DFT results

PBEsol run on YKS2 [R-3m] finished: atomic volume = 25 Å³/atom [expt.: volume 25.54 Å³/atom (293 K, diffraction)]
SevenNet-l3i5 (machine-learned potential) run on La2Y2Pt2O [I4/mmm] finished: atomic volume = 24 Å³/atom
GFN1-xTB (tight binding) run on SnSi4Ge2C [Cm] finished: atomic volume = 20 Å³/atom
SOGGA11 run on NiNbGe [I4/mmm] finished: atomic volume = 15 Å³/atom
PBEsol run on TiLi2TeO6 [Fm-3m] finished: atomic volume = 11 Å³/atom
HSE06 run on B3AlPSb3 [R3m] finished: atomic volume = 19 Å³/atom
LDA run on Cu2YSi2 [I4/mmm] finished: atomic volume = 15 Å³/atom
PBEsol+D3(BJ) run on AgAlSe2 (silver aluminium diselenide) [P-4m2], (001)-plane biaxial strain: -1.2% finished: atomic volume = 23 Å³/atom [expt.: unstrained AgAlSe2 (I-42d): volume 23.83 Å³/atom (diffraction)]
HSE06 run on RuTiTe [F-43m] finished: atomic volume = 19 Å³/atom
r2SCAN run on Zr3Ta [Pmm2] finished: atomic volume = 22 Å³/atom
vdW-DF2 run on B20 CoSi [P213], -1.5% uniaxial strain along [111] finished: atomic volume = 11 Å³/atom
MS-PBEl run on chalcopyrite magnesium silicon diphosphide, +2% axial strain in the [100] direction finished: atomic volume = 21 Å³/atom [expt.: unstrained MgSiP2 (I-42d): volume 20.65 Å³/atom (diffraction)]
PET-OMAD-S (machine-learned potential) run on AlKS2 [R-3m] finished: atomic volume = 20 Å³/atom
SOGGA run on Al3P2Sb [I-4m2], (001)-plane biaxial strain: +1% finished: atomic volume = 23 Å³/atom
optB88-vdW run on Ag2AuZr [I4/mmm] finished: atomic volume = 19 Å³/atom
r2SCAN run on Pb3Ge5 [Amm2], +0.75% biaxial strain in the (010) plane finished: atomic volume = 30 Å³/atom
MACE-MPA-0 (machine-learned potential) run on Sn2Ge3Se6 [C2] finished: atomic volume = 26 Å³/atom
MACE-MPA-0 (machine-learned potential) run on In2Ga2AsSb3 [R3m] finished: atomic volume = 32 Å³/atom
PET-OMat-S (machine-learned potential) run on Sc3Co6In2Ga [C2/m] finished: atomic volume = 14 Å³/atom
r2SCAN run on GaAlAsSb [P3m1], at 4 GPa finished: atomic volume = 24 Å³/atom
r2SCAN run on ordered Hf0.5Zr1.5Cu [P4mm] finished: atomic volume = 19 Å³/atom
SCAN run on ordered BeS0.5Se0.5 [P-4m2], under 4.5 GPa finished: atomic volume = 15 Å³/atom
r2SCAN run on Pt3Mo [I4/mmm] finished: atomic volume = 15 Å³/atom
r2SCANh run on Hg3Se2Te [Cm] finished: atomic volume = 31 Å³/atom
PET-OMAD-S (machine-learned potential) run on Zr2Nb [Cmcm] (remark: doubtful) finished: atomic volume = 20 Å³/atom
TM run on AgPN2 [I-42d] finished: atomic volume = 11 Å³/atom
HSE06 run on CuPt3Al8 [Pm-3m] finished: atomic volume = 17 Å³/atom
HSE06 run on InAl3Sc4O12 [P-1] finished: atomic volume = 10 Å³/atom
PBEsol run on AgTi2 [I4/mmm], -1% axial strain in the [001] direction finished: atomic volume = 17 Å³/atom
r2SCAN run on AlGa2InP4 [P-42m], (001)-plane biaxial strain: +1% finished: atomic volume = 22 Å³/atom
SevenNet-l3i5 (machine-learned potential) run on In3AuTa4 [P4/mmm] finished: atomic volume = 19 Å³/atom
BEEF-vdW run on In4GaPAs4 [Imm2], -0.8% uniaxial strain along [010] finished: atomic volume = 28 Å³/atom